AlB2N3 [Cm], biaxially strained by +2.4% in the (001) plane | rev-vdW-DF2 | electron effective mass: 2.14 m_0
GdIr4Cu2Zn6 [Immm] | PBE+U | magnetization M: 0.55 Bohr magnetons per atom
ordered CoS0.5Se0.5 [C222], at the lattice parameters of Fe2SSe | PBE | mean nearest-neighbor separation: 2.270 Å | average of the 4 shortest interatomic distances from the Co site: 2.310 Å
Cu3In2AlO6 [C2/m], uniaxial strain ε = +2% along [100] | CHGNet 0.3.0 (machine-learned potential) | energy difference ΔE with respect to the unstrained lattice: 2.859 meV/atom | uniaxial stress σ (positive in tension): 3.798 GPa
ordered Ga0.75Al0.25N [Cm], biaxially strained by +3% in the (100) plane | HSE06@PBE | calculated band gap: 3.00 eV [experiment: Ga0.75Al0.25N (alloy, amorphous): optical gap = 4.1 eV (film, from transmission cutoff near 300 nm, UV-visible transmission)]
B3Al2P5 [C2] | PBE (remark: without LO-TO splitting) | highest-frequency Γ mode without LO–TO splitting: 693 cm^-1
beta-GeTe | r2SCAN | V/N: 26.7 Å³/atom [experiment: volume = 27.27 Å³/atom (diffraction)]
rock-salt CdTe [Fm-3m], on the lattice of HgTe | r2SCAN | elastic stiffness constant C44: 19.41 GPa | ν_VRH: 0.316 | polycrystalline longitudinal elastic wave velocity v_l: 3.429 km s⁻¹ | transverse acoustic velocity v_T in polycrystalline form: 1.778 km s⁻¹ | Debye temperature from elastic constants: 194.4 K [experiment: unstrained CdTe (F-43m): Debye temperature = 162 K; unstrained CdTe (zincblende, F-43m): Poisson's ratio = 0.41, longitudinal speed of sound = 3.4 km/s (300 K), transverse speed of sound = 1.7 km/s (300 K)]
NbW2TiSe8 [P3m1] | PBE+D3(BJ) | DOS within ~0.4 eV of E_F: 0.346 states/eV per atom
Mg3CdGe4O8 [Pm] | RPBE+U | calculated band gap: 1.44 eV
Ni5Cu3In4 [P3m1], uniaxial strain ε = +2% along [0001] | AM05 | DOS within ~0.4 eV of E_F: 0.554 states/eV per atom
Fe2CoPt3Ni2 [Pmm2] | PBEsol | maximum atom-resolved spin moment: 2.999 μB
YTaO4 [Cmmm] | PBE (remark: doubtful) | electron effective mass: 0.91 m_0
IrNiSi [P6_3/mmc] | PBEsol | N(E_F): 0.563 states/eV per atom
Ti3NbO8 [Immm], at the lattice parameters of Ti3VO8 | PBEsol (remark: doubtful) | DOS within ~0.4 eV of E_F: 0.343 states/eV per atom
Ti2NbN3 [P-3m1] | PBEsol | DOS within ~0.2 eV of E_F: 0.454 states/eV per atom
NbWSSe3 [P3m1], +3% equibiaxial strain in (0001), other strain components zero | GFN1-xTB (tight binding) | DOS within ~0.2 eV of E_F: 0.831 states/eV per atom | energy difference ΔE with respect to the unstrained lattice: 16.46 meV/atom | average of the two in-plane principal stresses (tension taken as positive): 4.536 GPa
alpha-quartz SiO2, biaxially strained by +1.2% in the (10-10) plane | PBE | c lattice constant: 5.584 Å | calculated density: 2.429 g/cm^3 | mean nearest-neighbor separation: 1.637 Å | smallest first-neighbour distance of silicon: 1.636 Å | distance from Si to its farthest first-shell neighbor: 1.639 Å [experiment: unstrained SiO2 (quartz, P3121): a = 4.913, c = 5.405 Å (298 K); unstrained SiO2 (β-quartz (low-temperature, trigonal), P3121): density = 2.65 g/cm³ (298 K)]
ordered In0.25Al0.75N [Cm] | SCAN | hole conductivity effective mass (directional harmonic mean): 0.685 m_0
Hg2Cd2SeTe3 [Pmmm] | PBEsol | heat of formation: -0.17 eV atom⁻¹
ordered MnGa0.6Al0.4 [C2/m] | PBE | V/N: 13.3 Å³/atom
La4Zr3O12 [R-3] | MACE-MPA-0 (machine-learned potential) | isotropic shear modulus μ (Hill approximation): 66.93 GPa | Young's modulus (Voigt–Reuss–Hill average): 172.5 GPa | elastic stiffness constant C11: 277.8 GPa | elastic stiffness constant C12: 132.6 GPa | elastic stiffness constant C13: 86.67 GPa | elastic stiffness constant C33: 145.1 GPa
TaSe2 [P63/mmc], on the lattice of TaS2 | PBE+D3(BJ) | DOS within ~0.2 eV of E_F: 0.643 states/eV per atom | Drude ħω_p (rms average over x, y and z): 3.599 eV | unscreened plasma energy in the basal plane: 4.031 eV | c-axis Drude plasma frequency: 2.523 eV | directionally averaged resistivity–mean free path product: 14.65 10⁻¹⁶ Ω m² | ab-plane ρ × λ: 11.69 10⁻¹⁶ Ω m²
Zn2PI [Cm], at the lattice parameters of Mn2PI | PBE | DOS within ~0.2 eV of E_F: 0.198 states/eV per atom | avg. Fermi velocity v_F: 4.044 10⁵ m/s
In2GaAl2P5 [Cm] | MACE-MPA-0 (machine-learned potential) | min. optical phonon freq. at Γ (imag. as negative): 68.29 cm^-1
GaGe2SbS5, freestanding sheet | RPBE (remark: doubtful) | ionization potential (IP): 5.36 eV
Cd3HgS2Se2 [Pmm2] | PET-OMat-S (machine-learned potential) | V/N: 28.2 Å³/atom
BaSrZr2O6 [Amm2] | SevenNet-l3i5+D3(BJ) (machine-learned potential) (remark: without LO-TO splitting) | highest-frequency Γ mode without LO–TO splitting: 746 cm^-1
Al2InGaSe6 [R3] | SevenNet-0+D3(BJ) (machine-learned potential) | elastic stiffness constant C44: 15.01 GPa | ν_VRH: 0.385 | polycrystalline longitudinal elastic wave velocity v_l: 4.377 km s⁻¹ | transverse acoustic velocity v_T in polycrystalline form: 1.892 km s⁻¹ | Debye temperature from elastic constants: 227.5 K
Mo3S4Te2, sheet, +1.6% uniaxial strain along a shortest lattice vector | PBE | calculated smallest valence-to-conduction band gap at the same k-point: 1.539 eV
NiSi [Pmmn] | PBEsol | DOS within ~0.2 eV of E_F: 0.273 states/eV per atom | avg. Fermi velocity v_F: 5.899 10⁵ m/s
MnTe [P6_3/mmc] | PBEsol (remark: doubtful) | DOS within ~0.2 eV of E_F: 0.407 states/eV per atom